Simulation summary

Within a Pourbaix diagram (r2SCAN, with tabulated energies of ions and oxides), ordered Hf0.5Ti0.5Ru (P4/mmm, tetragonal) (pH: 1) is found to have a driving force to decompose in water at pH 1 and 0.8 V of 3.92 eV per atom, a share of its atoms other than O and H that dissolve or leave as gas at pH 1 and 0.8 V of 25 % and a volume of the solids with oxygen that it turns into at pH 1 and 0.8 V, over its own of 1.6.